How well do first-principles methods describe Bi2Te (P-3m1)?

Lattice constant c. Calculations give 17.52 Å with LDA and 18.27 Å with r2SCAN+D3(BJ). Experiment gives 18.068 Å (powder XRD) and 17.922 Å (295 K, synchrotron powder XRD).

Lattice constant a. Calculations give 4.438 Å with LDA and 4.465 Å with r2SCAN+D3(BJ). Experiment gives 4.469 Å (295 K, synchrotron powder XRD), 4.468 Å (powder XRD) and 4.465 Å (powder XRD).